Simulation summary

scandium monoselenide (P63/mmc, no. 194) by r2SCAN meta-GGA => volume 20.4 A^3/atom [expt.: ScSe (Fm-3m): volume 20.09 Å³/atom (diffraction)]
Hf2Ba2Ge3O12 (P212121, no. 19) by r2SCAN meta-GGA => E_f -2.79 eV/atom
AgHgZnInSeS3 (Pc) by r2SCAN meta-GGA => shear modulus 18 GPa, Young's modulus E 50 GPa
CsCl-type TcV by r2SCAN meta-GGA => volume 13.6 A^3/atom [expt.: volume 13.84 Å³/atom (diffraction)]
LiNi7O8 (P-1), double counting: following, bands: r2scan, kelvin: 600 by r²SCAN+DMFT at 600 K => resistivity change with the assumed scattering rate scaled by 0.1 7 %, DMFT power factor in the paramagnetic state at 600 K 10.1 μW/(cm K²), κe(600 K) from paramagnetic DMFT 2.2 W/m-K
ordered InSe0.75S0.25 (P63mc, no. 186) by DD-r²SCANH with spin-orbit coupling => excess of the smallest direct bandgap over the fundamental bandgap at the DD-r2SCANH level 0.00 eV
Ba2C3 (I-43d, no. 220) by r2SCAN meta-GGA => B0 48 GPa
PtTe (R-3m, no. 166) by r²SCAN, from the optical spectrum => Drude plasma frequency 6.20 eV
IrV6Si (Pm-3, no. 200), spin-orbit: if heavy by Eliashberg theory (on r²SCAN's linear response, with PBEsol's spin-orbit correction) => clean-limit coherence length (r2SCAN, with any SOC correction) 11 nm, superconducting gap variation across the Fermi surface (r2SCAN, SOC-corrected where applicable) 39 %, λep⟨(ħω)²⟩ in r²SCAN, including any correction for spin–orbit coupling 630 meV²
tetragonal barium dioxide by r2SCAN meta-GGA => E_f -2.09 eV/atom [expt.: formation enthalpy -634 kJ/mol (298 K)]
NiMgGeO4 (Imma, no. 74) by r²SCAN+U+rVV10 => E_f -2.13 eV/atom
mullite-type Fe4Bi2O9 by r²SCAN+U => phonon mean free path at 50% cumulative lattice thermal conductivity at 300 K (BTE, r2SCAN+U) 67.3 nm, four-phonon contribution to the total scattering rate of heat-carrying phonons at 300 K (BTE, r2SCAN+U) 13.0 %